Calculated properties

Calculations on Ag₂ZnCd (space group I-4m2, No. 119) with SOGGA11 yield an average volume per atom of 18.6 Å³ per atom.
With r2SCAN meta-GGA, we obtain for AgAlGeSe4 (space group I-4) an average volume per atom of 25.5 Å³ per atom.
Calculations on In₂Ga₃P₃As₂ (space group R3m, No. 160) with r2SCAN meta-GGA yield an average volume per atom of 23.4 Å³ per atom.
Calculations on LaHCl₂ (space group R3m, No. 160) with PET-MAD-S 1.6+D3(BJ) (machine-learned potential) yield an average volume per atom of 22.7 Å³ per atom.
Calculations on CaLuNi2As2 (space group P-3m1) with GGA-PBEsol yield an average volume per atom of 17.8 Å³ per atom.
Calculations on ilmenite-type calcium stannate with r2SCAN+D3(BJ)-ATM yield an average volume per atom of 13.3 Å³ per atom. Experimentally, it has a volume of 13.29 Å³/atom (diffraction).
Calculations on orthorhombic lanthanum yttrium oxide with PET-OMAD-S (machine-learned potential) yield an average volume per atom of 15.2 Å³ per atom.
With PET-MAD-S 1.6 (machine-learned potential), we obtain for CuPt₄ (space group I4/m, No. 87) (biaxial ε∥ = +0.8%, (001) plane) an average volume per atom of 14.7 Å³ per atom.
With HSE06 hybrid DFT, we obtain for Sn₃Ge₂ (space group Imm2, No. 44) an average volume per atom of 30.1 Å³ per atom.
Calculations on LaSc₂Ga₃ (space group P4/mmm, No. 123) (biaxial ε∥ = +0.8%, (001) plane) with HSE06 hybrid DFT yield an average volume per atom of 21.5 Å³ per atom.
Calculations on Zn2CdS2Se (space group Cmc21) with HSE06 hybrid DFT yield an average volume per atom of 22.7 Å³ per atom.
Calculations on Cu2ZnGeSe2Te2 (space group Fmm2) with r2SCAN meta-GGA yield an average volume per atom of 24.4 Å³ per atom.
Calculations on cubic tungsten trioxide with DFT-LDA yield an average volume per atom of 13.6 Å³ per atom. In the lab, WO3 (P21/c) shows a volume of 13.22 Å³/atom (diffraction).
With MACE-MPA-0 (machine-learned potential), we obtain for Li₂GaAlSe₂S₂ (space group C2, No. 5) an average volume per atom of 21.7 Å³ per atom.
Calculations on Pb₆HgSTe₆ (space group R3m, No. 160) with HSE06 hybrid DFT yield an average volume per atom of 32.4 Å³ per atom.
With TM, we obtain for In₃GaAlSb₅ (space group Cm, No. 8) (remark: doubtful: the cell isn't fully relaxed) an average volume per atom of 32.0 Å³ per atom.